| formula | space group | case | theory | remark | result | lab value |
|---|---|---|---|---|---|---|
| Sc2InAlGaN5 | #8 | - | r2SCAN+rVV10 | - | electron band mass 0.57 m₀ | - |
| Ti3Pd3GeSi2 | #189 | - | DFT-PBE | - | formation enthalpy -0.76 eV atom⁻¹ | - |
| Sn3Si7 | #160 | - | revTPSS | doubtful: it includes the strain energy of another functional's geometry | formation enthalpy 0.16 eV atom⁻¹ | - |
| Cd4Hg2SeS5 | P3m1 | +1.5% biaxial strain in the (11-20) plane | revPBE+D3(BJ) | - | computed Eg^dir 0.253 eV | - |
| Li2PdH4 | #139 | - | DFT-PBEsol | - | softest optical mode frequency at q = 0 (negative if unstable) 230.9 cm-1; average high-frequency dielectric constant 5.164; orientationally averaged refractive index in the long-wavelength limit 2.272 | - |
| Fe2PtNi9 | #123 | - | DFT-r2SCAN | - | density of electronic states g(E) within roughly 0.4 eV on either side of the Fermi level 0.821 states/eV per atom; degree of spin polarisation around EF -61.78 %; maximum site-projected spin moment 3.107 μ_B | - |
| TaV2 Laves phase | #227 | under uniaxial strain of +1.6% in the [111] direction, other dimensions fixed | PET-OMat-S (machine-learned potential) | - | strain energy 2.715 meV/atom; applied uniaxial stress (σ > 0 for tension) 3.527 GPa | - |
| Cd2SeTe | #160 | - | MACE-MPA-0+D3(BJ) (machine-learned potential) | - | relative energy vs. the Cm polymorph 3.54 meV/atom | - |
| Mg3Zn3Ga4N8 | #5 | - | DFT-PBE | - | harmonic average of the effective mass of holes over crystal directions 0.403 m₀ | - |
| NbFeB | #189 | - | MS2 | doubtful | net spin moment 0.21 Bohr magnetons per atom | - |
| AuCuSnBi | #156 | biaxially strained by +2% in the (11-20) plane, cell otherwise fixed | DFT-PBE | - | density of electronic states g(E) within roughly 0.2 eV on either side of the Fermi level 0.456 states/eV per atom; ⟨vF⟩ 7.842 10⁵ m/s; strain energy 8.738 meV/atom; average in-plane stress (tensile positive) 2.872 GPa | - |
| CuO2 | #227 | - | DFT-PBEsol | doubtful: the average over energy may be far from the value at the Fermi level itself, and can even change the other way | degree of spin polarisation around EF 59.66 % | - |
| orthorhombic LaScO3 | #62 | uniaxial strain ∥ [001]: -1.5% | DFT-PBEsol | - | computed Eg^dir 3.990 eV | unstrained LaScO3 (Pnma): band gap 6.0 eV (onset of optical conductivity) |
| Li2Co3SbO8 | #166 | - | PBE+U | - | unit cell dimension a 5.776 angstrom; c 14.54 angstrom | - |
| β-CuBr | - | - | r2SCAN+D3(BJ) | - | elastic stiffness c33 85.75 GPa; elastic stiffness c44 9.03 GPa; Poisson's ratio (Hill) 0.405; isotropic aggregate VP 3.529 km/s; transverse wave speed cT in a polycrystalline solid 1.410 km/s; elastic Debye temperature θD 169.2 K | CuBr (F-43m): longitudinal speed of sound 3.33 km/s (single crystal, low temperature, resonant Brillouin scattering), Debye temperature 163 K (from elastic constants, from the elastic constants measured by Hanson et al.) |
| GeSb2S4 | #119 | - | r2SCAN+rVV10 | - | formation enthalpy -0.23 eV atom⁻¹ | - |
| Zr3NbC4 | #166 | uniaxial strain ∥ [1-100]: -1.2% | vdW-DF-cx | - | density of electronic states g(E) within roughly 0.2 eV on either side of the Fermi level 0.272 states/eV per atom | - |
| ScGa4BN6 | P3m1 | - | DFT-PBEsol | - | average volume per atom 11.0 A^3/atom | - |
| HfZr2WC4 | Cm | -0.5% uniaxial strain along [001] | PET-OMAD-S (machine-learned potential) | - | average volume per atom 11.8 A^3/atom | - |
| Y2Sc2Al3N7 | R-3m | +3.6% shear strain between [1-100] and [0001] | DFT (LDA) | - | computed Eg^dir 1.077 eV | - |
| Hf2Mo2CN | #65 | biaxially strained by +3% in the (010) plane, cell otherwise fixed | DFT-PBEsol | - | mean NN distance 2.176 angstrom; d_min(Mo–first shell) 2.147 angstrom; maximum first-shell bond length around molybdenum 2.161 angstrom | - |
| ScCu2GaO4 | P-3m1 | -1.5% biaxial strain in the (0001) plane | DFT-r2SCAN | doubtful | harmonic average of the effective mass of holes over crystal directions 1.236 m₀ | - |
| InSb3S6 | - | sheet | DFT-r2SCAN | - | computed Eg^dir 1.394 eV | - |
| NaLiMn3O7 | #69 | - | PBE+U | - | average volume per atom 10.5 A^3/atom | - |